{"formula": "trigonal Ag₂TiF₈", "sg": "P-3m1", "xc": "HSE06", "computed minimum direct band gap [eV]": 2.78}
{"formula": "trigonal CsKSeO₃", "sg": "P-3m1", "xc": "HSE06", "computed minimum direct band gap [eV]": 5.77, "computed Eg^SOC [eV]": 5.59}
{"formula": "cubic NiCoCr₄S₈", "sg": "F-43m", "xc": "HSE06", "computed minimum direct band gap [eV]": 1.77}
{"formula": "rhombohedral RbScIn₂Cl₆", "sg": "R-3", "xc": "HSE06", "computed minimum direct band gap [eV]": 4.18, "computed Eg^SOC [eV]": 4.08}
{"formula": "CaV2(PO4)3", "sg": "C2", "xc": "HSE06", "computed minimum direct band gap [eV]": 1.76}
{"formula": "monoclinic NaWBr₆", "sg": "C2/c", "xc": "HSE06", "computed minimum direct band gap [eV]": 1.20}
{"formula": "monoclinic BaCeMnN₄", "sg": "P2₁/m", "xc": "HSE06", "computed minimum direct band gap [eV]": 0.77}
{"formula": "trigonal ZnZrCl₆", "sg": "P-31c", "xc": "HSE06", "computed minimum direct band gap [eV]": 4.65, "computed Eg^SOC [eV]": 4.60}
{"formula": "rhombohedral YIn₂CrS₆", "sg": "R3", "xc": "HSE06", "computed minimum direct band gap [eV]": 2.64}
{"formula": "cubic CsNiPO₄·6H₂O", "sg": "F-43m", "xc": "HSE06", "computed minimum direct band gap [eV]": 6.48}
{"formula": "trigonal NaTlNiCl₆", "sg": "P-31c", "xc": "HSE06", "computed minimum direct band gap [eV]": 3.51, "computed Eg^SOC [eV]": 3.50}
{"formula": "triclinic C₂₅H₃₄O₃", "sg": "P1", "xc": "HSE06", "computed minimum direct band gap [eV]": 4.13, "computed Eg^SOC [eV]": 4.11}
{"formula": "orthorhombic BaIn₂Se₄", "sg": "Cccm", "xc": "HSE06", "computed minimum direct band gap [eV]": 2.83, "computed Eg^SOC [eV]": 2.68, "computed minimum direct band gap with spin-orbit coupling [eV]": 2.68, "experiment": "BaIn2Se4 (Fddd): band gap = 2.62 eV (single crystal, 11 K, optical energy gap)"}
{"formula": "monoclinic LiCuF₄", "sg": "P2₁/c", "xc": "HSE06", "computed minimum direct band gap [eV]": 3.46, "computed Eg^SOC [eV]": 3.28}
{"formula": "tetragonal Mn₂VF₆", "sg": "P4₂/mnm", "xc": "HSE06", "computed minimum direct band gap [eV]": 3.04}
{"formula": "rhombohedral Sr₂AgRuO₆", "sg": "R3", "xc": "HSE06", "computed minimum direct band gap [eV]": 0.83}